Computed values

- SiO2, (100) film, about 8 Å thick, with Se for the outermost O: HSEsol calculated band gap 0.00 eV
- PbTiO3 (space group Amm2): SevenNet-l3i5 (machine-learned potential) atomic volume 13.1 A^3/atom [measured: PbTiO3 (P4mm): volume = 12.66 Å³/atom (90 K, diffraction)]